compound & space group & case & lab value & functional & remark & result \\
\hline
Al2N3Sc & P3m1 & - & - & DFT-PBEsol & - & static relative permittivity 10.4 \\
distorted inverse spinel lithium copper vanadate & - & under biaxial strain of -4.5% in the (010) plane, other dimensions fixed & - & DFT-PBEsol & doubtful & mean in-plane stress (negative in compression) -14.16 GPa \\
zirconium orthosilicate (ZrSiO4) & P-4m2 & - & ZrSiO4 (I41/amd): band gap = 7.1 eV (estimate from synchrotron-excited luminescence spectra) & GW (G₀W₀@PBE) & - & calculated band gap E_g 3.66 eV \\
SSeZr & P3m1 & lattice fixed to that of SnSSe & - & PBE+D3(BJ) & without LO-TO splitting & maximum zone-center phonon frequency (no LO-TO splitting) 296 cm-1 \\
Cu2Ni & I4/mmm & - & - & DFT-PBE & - & formation energy per atom 0.02 eV per atom \\
α-quartz silicon dioxide & P3_221 & +1% (0001) biaxial strain & - & DFT-PBE & - & strain energy 0.344 meV/atom; mean in-plane stress (negative in compression) 0.793 GPa \\
antimony(III) telluride (Sb2Te3) & R-3m & -0.75% uniaxial strain parallel to [11-20] & - & PET-OMAD-S+D3(BJ) (machine-learned potential) & - & strain energy 0.181 meV/atom; uniaxial stress (tension positive) -0.259 GPa \\
Cu3FeZr2 & R-3m & - & - & EAM (force field) & without LO-TO splitting & maximum zone-center phonon frequency (no LO-TO splitting) 361 cm-1 \\
Mo2STe3 & Imm2 & -1% biaxial strain in the (010) plane & - & r²SCAN+rVV10 & - & a-axis length 3.408 Å; b 28.44 Å; cell length c 5.878 Å; density 7.073 g/cm³; avg. NN distance r_NN 2.611 Å; d_min(Te–first shell) 2.694 Å \\
AlHfN3Ti3 & P-3m1 & - & - & DFT-PBEsol & doubtful: it includes the strain energy of another functional's geometry & formation energy per atom -1.59 eV per atom \\
tetragonal hafnia & - & -1% uniaxial strain parallel to [001] & unstrained HfO2 (phase not stated): density = 10.2 g/cm³ & DFT-PBEsol & - & a-axis length 3.556 Å; cell length c 5.080 Å; density 10.88 g/cm³; avg. NN distance r_NN 2.061 Å; d_min(O–first shell) 2.061 Å; longest O–neighbour distance in the first coordination sphere 2.061 Å \\
rubidium iron molybdate (RbFeMo2O8) & P-3m1 & -3% uniaxial strain parallel to [1-100] & unstrained RbFeMo2O8 (P-3m1): a = 5.69, c = 7.48 Å & DFT (LDA) & - & a-axis length 5.393 Å; cell length c 7.403 Å; density 4.032 g/cm³; avg. NN distance r_NN 1.852 Å; d_min(O–first shell) 1.726 Å; longest O–neighbour distance in the first coordination sphere 1.846 Å \\
AgAs2LaZn & P3m1 & shear strain of +5.4% between the [1-100] and [0001] directions & - & HSE06@PBE & - & calculated band gap E_g 0.70 eV \\
Ga5AlAs6 & Cm & +1.5% biaxial strain in the (001) plane & - & DFT-PBE & - & longest Al–neighbour distance in the first coordination sphere 2.509 Å; out-of-plane strain ε_⊥ for the (001) orientation -0.683 % \\
IrNiRu2Si8 & P2/m & - & - & PET-OMat-S (machine-learned potential) & - & formation energy per atom -0.37 eV per atom \\
zirconium ditelluride (ZrTe2) & P-3m1 & - & - & DFT (LDA) & - & frequency of the lowest Γ-point optical mode (negative values denote imaginary frequencies) 103.9 cm-1 \\